Calculated properties

Crystal, Symmetry, System, measured, Theory, Remark, Result
rosiaite-type strontium metaantimonate, -, -, -, r2SCAN, -, computed lowest direct band-gap energy E_dir 3.959 eV
AuGaPAs, #156, fixed InGaPAs cell, -, PW91, -, "near-Fermi-level density of states (DOS, window half-width ≈ 0.2 eV) 0.835 states/eV per atom; average Fermi velocity 3.732 10⁵ m/s"
zinc-blende CdS, F-43m, "+2% biaxial strain in the (111) plane, other dimensions held", "unstrained CdS (cubic, F-43m): band gap = 2.41 eV", PBE0, -, computed E_gap 2.70 eV
CoAgAl3, #156, -, -, PBEsol, -, enthalpy of formation -0.31 eV atom⁻¹
MoCoNiCu, #119, -, -, revPBE, doubtful: it includes the strain energy of another functional's geometry, enthalpy of formation 0.16 eV atom⁻¹
D022 titanium trialuminide, -, -, -, PBEsol, -, cell volume per atom 15.6 Å³ per atom
NiCuGa, P3m1, -, -, PBEsol, -, "elastic stiffness constant C13 109.5 GPa; elastic stiffness constant C33 281.7 GPa; elastic stiffness constant C44 49.27 GPa; direction-averaged Drude plasma frequency 5.893 eV; ħω_p,ab 5.540 eV; c-axis Drude plasma frequency 6.541 eV"
GaAl2P2Sb, #8, -, -, PBEsol, -, B_0 72 GPa
ε-ZrH2, I4/mmm, at 4 GPa, -, PBE, -, computed E_gap 0.00 eV
α2-trititanium aluminide, -, -, bulk modulus = 113 GPa, PBEsol, -, B_0 122 GPa
Ge5Si, #119, -, -, PBEsol, -, B_0 72 GPa
rock-salt YSe, Fm-3m, -, -, PBEsol, -, electronic mean free path at room temperature 3.603 nm